DFT results

Experimentally, MnFeB2 (alloy, Pnma) has a saturation moment per atom of 0.6816 μB (magnetometry). DFT-r2SCAN gives orthorhombic MnFeB₂ (Amm2, no. 38) a largest atomic moment of 2.48 μB, a magnetisation of 1.55 T, a size of the spin polarisation at Fermi level of 18 % and a lead of parallel spins over the best other order of 44 meV per magnetic atom.